compound, symmetry, system, functional, remark, result, measured
Na2ScInBr6, R3, -, r²SCAN, -, V/N 31.7 Å³/atom, -
Ag2CsNaTe2, "P-3m1, #164", -, SevenNet-0+D3(BJ) (machine-learned potential), without LO-TO splitting, ω_max(Γ) 144 cm⁻¹, -
Ag2AsN4P, "I-4, #82", -, GGA-PBEsol, -, average ε_∞ 6.941; long-wavelength index of refraction (isotropic average) 2.635, -
AlBBa2MgO6, "R3m, #160", -, r²SCAN, -, density 4.872 g/cc; nearest-neighbor distance averaged over all atoms 1.813 Å; a-axis lattice constant 5.628 Å; lattice parameter c 16.13 Å; mean B–neighbor distance (3 nearest neighbors) 1.396 Å; mean Al–neighbor distance (3 nearest neighbors) 1.678 Å, -
MgZn2Te3, Cmc21, -, GGA-PBEsol, without LO-TO splitting, ω_max(Γ) 277 cm⁻¹, -
F6SrTh, "Fm-3m, #225", -, PET-MAD-S 1.6 (machine-learned potential), -, V/N 25.0 Å³/atom, -
CuNiTiZn, "F-43m, #216", -, HISS, -, theoretical bandgap 0.00 eV, -
Ga3Ni2Ru, "P4/mmm, #123", -, AM05, -, DOS within ~0.2 eV of E_F 0.402 states/eV per atom, -
PtSb2Zr6, "P-62m, #189", +3.6% biaxial strain in the (11-20) plane, r²SCAN, -, a-axis lattice constant 8.006 Å; lattice parameter c 3.849 Å; density 7.929 g/cc; nearest-neighbor distance averaged over all atoms 2.889 Å; shortest Sb nearest-neighbour distance 2.969 Å; longest Sb bond length in the first coordination shell 3.128 Å, -
As2HfNiSr, "I-4m2, #119", on the lattice of SrTiNiAs2, r²SCAN, -, nearest-neighbor distance averaged over all atoms 2.682 Å; average distance from the Hf site to its 4 nearest neighbors 2.541 Å, -
tungsten, "P6/mmm, #191", -, GAM, -, lowest optical phonon frequency at Γ (imaginary shown as negative) -237.7 cm⁻¹, -
As2Co2Sr, "I4/mmm, #139", -, SevenNet-l3i5 (machine-learned potential), -, formation energy -0.64 eV atom⁻¹, -
LaMgZn, "P-62m, #189", -, LDA, -, V/N 23.3 Å³/atom, -
nitinol, "P4/nmm, #129", -, RPA@r2SCAN, -, formation energy -0.25 eV atom⁻¹, TiNi (Pm-3m): formation enthalpy -62.19 kJ/mol (solution calorimetry in liquid Al)
AlY2Zn, "Fm-3m, #225", -, HSE, -, DOS within ~0.2 eV of E_F 0.420 states/eV per atom; Fermi-surface average of v_F 5.336 10⁵ m/s, -
CHfNTa, "Pmma, #51", on the lattice of HfZrCN, r²SCAN, -, DOS within ~0.2 eV of E_F 0.269 states/eV per atom, -